Computed values

Cu$_{2}$Ag (space group I4/mmm) by DFT (PBEsol) => density of states within about 0.4 eV of the Fermi energy 0.295 states/eV per atom
SnS$_{2}$ (space group R$\bar{3}$m), isolated sheet, 2-layer slab by rVV10 => theoretical bandgap energy 1.3 eV [measured: SnS2 (P-3m1): band gap 2.27 eV (monolayer)]
wolframite TaInO$_{4}$, substitutional mercury on the indium site (HgIn), sublattice concentration 1/8 by r2SCAN meta-GGA => theoretical width of the largest electronic gap close to E$_{F}$ 3.439 eV, theoretical energy gap between occupied and unoccupied states 0.238 eV
Pt$_{5}$LaSb (space group P$\bar{1}$), neutral platinum vacancy (VPt) (11-fold site), pure-element reservoirs, 42-atom supercell by PET-MAD-S 1.6 (machine-learned potential) => E$_{form}$ 1.4 eV
TiCs$_{2}$F$_{4}$Cl$_{2}$ (space group C2/m) by DFT (PBEsol) => E$_{form}$ -2.8 eV atom⁻¹
K$_{2}$CN$_{2}$ (space group C2/m), (100) slab, d$_{slab}$ = 8.1 Å by r²SCAN+D3(BJ) => E$_{vac}$ − E$_{CBM}$ 0.9 eV
wolframite-type WFeO$_{4}$, (001) slab, d$_{slab}$ = 9.8 Å by r2SCAN meta-GGA => net magnetic moment μ 0.7 μB/atom
NbZrSb (space group Pnma), (100) slab, d$_{slab}$ = 3.7 Å by MACE-MPA-0 (machine-learned potential) => surface energy per unit area 1.7 J m-2
YScIr (space group P-62m) by DFT (PBEsol) => mean atomic volume 21 Å³ per atom
Fr$_{3}$OI (space group P6$_{3}$/mmc), (10$\bar{1}$0) slab, d$_{slab}$ = 14.1 Å by TM => theoretical E$_{g}$^dir 1.365 eV
Al$_{3}$PdRh$_{2}$ (space group P4/mmm) by PBEsol+DMFT => largest paramagnetic-state d-shell local moment at long times 0.049 μB, maximum equal-time d-shell moment 1.112 μB
CuAuPtTi (space group I$\bar{4}$m2), (100) slab, d$_{slab}$ = 5.8 Å by r2SCAN meta-GGA => density of states within about 0.2 eV of the Fermi energy 0.910 states/eV per atom
Sc$_{3}$Si$_{5}$ (space group P1), neutral silicon vacancy (VSi) (3-fold site), periodic cell with 32 atoms by DFT (PBEsol) => density of states within about 0.4 eV of the Fermi energy 0.398 states/eV per atom
CuZr$_{4}$Mg (space group P4/mmm), (101) slab, d$_{slab}$ = 12.1 Å by r²SCAN+D3(BJ)+SOC => density of states within about 0.2 eV of the Fermi energy 0.867 states/eV per atom
AgF$_{2}$ (space group I4/mcm) by r²SCAN+SOC => mean atomic volume 14 Å³ per atom [measured: AgF2 (Pbca): volume 13.59 Å³/atom (diffraction)]
AgTi$_{2}$ (space group I4/mmm), (101) slab, d$_{slab}$ = 14.1 Å by SG4 (remark: doubtful: it includes the strain energy of another functional's geometry) => surface energy per unit area 2.1 J m-2